Simulation summary

Within PBE, ordered Ta0.25Nb0.75O2 in #47 ((010) in-plane biaxial strain of +2%) is found to have a volume of 12.4 Å³/atom.

Within r2SCAN, Ge3Si in P-3m1 (+2% biaxial strain in the (11-20) plane) is found to have a volume of 22.8 Å³/atom.

Within SevenNet-0 (machine-learned potential), ordered Sn0.2Si0.3Ge0.5 in #44 is found to have a θD^el of 218.6 K.

Fe3RhCo2 in #51 (uniaxial strain ε = +1.6% along [001]) was studied in PBE, where its magnetic moment equals 2.19 Bohr magnetons per atom.

Within LDA, CoSe (cobalt monoselenide) in #194 is found to have a min. optical phonon freq. at Γ (imag. as negative) of 108.8 cm^-1.

AgCrSeTe in #160 ((0001) in-plane biaxial strain of +3%) was studied in PBEsol, where its magnetic moment equals 0.75 Bohr magnetons per atom.

Experimentally, unstrained BeSiN2 (Pna21) has a volume of 8.36 Å³/atom (diffraction). Within PBEsol, chalcopyrite beryllium silicon nitride in #122 (uniaxial strain ε = -0.8% along [001]) is found to have a volume of 8.3 Å³/atom.

TaNb2CN2 in #5 ((100) in-plane biaxial strain of +2.4%) was studied in LDA (remark: doubtful), where its energy relative to the unstrained structure equals 23.58 meV/atom.

ordered Sn0.5Si0.5O2 in #3 (uniaxial strain ε = -2% along [010]) was studied in r2SCAN, where its electron effective mass m* equals 0.48 m0.

Experimentally, HfO2 (phase not stated) at ambient pressure has a static permittivity of 25 (bulk value). HfO2 (hafnium(IV) oxide) in #137 (pressurized to 8 GPa) was studied in PBEsol (remark: doubtful), where its static εr equals 35.3.

chalcopyrite magnesium silicon arsenide in #122 was studied in LDA, where its θD^el equals 325.0 K.

Within PBEsol, WAl3 in #139 is found to have a density of states within about 0.2 eV of the Fermi energy of 0.668 states/eV per atom and a mean Fermi speed of 3.781 10⁵ m/s.

Within PBEsol, Ti3CuAl2 in P2/m is found to have a shortest bond length from Cu to its first coordination sphere of 2.735 Å and a maximum first-shell bond length around copper of 2.858 Å.

ordered InAl0.5Ga0.5O3 in #146 ((0001) in-plane biaxial strain of -2%) was studied in PBE, where its volume equals 10.8 Å³/atom.

Within PET-MAD-S 1.6 (machine-learned potential), Sr2TiTaO6 in #123 ((001) plane strained biaxially by +1.5%, remaining dimensions unchanged) is found to have an energy relative to the unstrained structure of 7.654 meV/atom and an average of the two in-plane principal stresses (tension taken as positive) of 6.258 GPa.

Ti2MnFe in #123 was studied in PBEsol, where its magnetic moment equals 0.13 Bohr magnetons per atom.

Within PBEsol, LaYCo4Au4As4 in #6 is found to have a ΔEf of -0.35 eV/atom.

ordered Ba0.5Sr0.5ZrO3 in #25 (uniaxial strain ∥ [001]: +3%, transverse dimensions constant) was studied in PBEsol, where its energy relative to the unstrained structure equals 8.443 meV/atom and its uniaxial normal stress (compression negative) equals 5.578 GPa.

Mg4CuO5 in I4/mmm was studied in PBEsol, where its density of states within about 0.2 eV of the Fermi energy equals 0.304 states/eV per atom.

Within PBE, BaFe2S4 in P6322 is found to have a calculated energy band gap of 0.64 eV.

NaIn in #221 was studied in PBE+D3(BJ), where its density of states within about 0.2 eV of the Fermi energy equals 0.488 states/eV per atom and its mean Fermi speed equals 10.66 10⁵ m/s.

Experiment gives CuO (C2/c) a volume of 10.11 Å³/atom (diffraction). Within rev-vdW-DF2, CuO (copper monoxide) in #129 is found to have a volume of 11.8 Å³/atom.

Within MACE-MPA-0 (machine-learned potential), Pb4FeRuTa2O12 in #139 (uniaxial strain ε = -3% along [100]) is found to have an energy relative to the unstrained structure of 6.757 meV/atom and a uniaxial normal stress (compression negative) of -5.449 GPa.

Within PBEsol, Ru5Rh in P-6m2 is found to have a ρ_calc of 12.61 g/cm3, a nearest-neighbor distance averaged over all atoms of 2.619 Å, an a-axis lattice constant of 2.692 Å, a cell parameter along the c axis of 12.76 Å and a ⟨d⟩ from the Rh site to its 12 NNs of 2.678 Å.

epsilon-iron monosilicide in #198 was studied in PET-OMAD-S (machine-learned potential), where its volume equals 10.7 Å³/atom.

Experiment gives unstrained RbF (Fm-3m) a band gap of 10.4 eV. Within HSE06, RbF (rubidium fluoride) in #225 (uniaxial strain ∥ [110]: +2%, transverse dimensions constant) is found to have a calculated smallest direct gap of 8.165 eV.

Within LAK, WNbCo6 in #187 (pressurized to 20 GPa) is found to have a density of states within about 0.2 eV of the Fermi energy of 0.822 states/eV per atom.

AlBNP in #156 ((0001) in-plane biaxial strain of -2%) was studied in LDA, where its min. optical phonon freq. at Γ (imag. as negative) equals 186.4 cm^-1.

Within PBEsol, glaserite K1.5Na0.5SO4 ((10-10) in-plane biaxial strain of +1.2%) (remark: doubtful) is found to have a hole eff. mass (directional harmonic avg.) of 4.807 m0.

Ga3AsSb2 in #156 was studied in r2SCAN+D3(BJ) (remark: doubtful: it includes the strain energy of another functional's geometry), where its ΔEf equals -0.27 eV/atom.

Measurements on unstrained BN (h-BN, P63/mmc) find a band gap of 5.9 eV (approximate). w-boron nitride in #186 ((0001) plane strained biaxially by -2.25%, remaining dimensions unchanged) was studied in PBE, where its calculated energy band gap equals 5.00 eV.

Within PBEsol, VHf2NbO8 in #35 is found to have a magnetic moment of 0.17 Bohr magnetons per atom.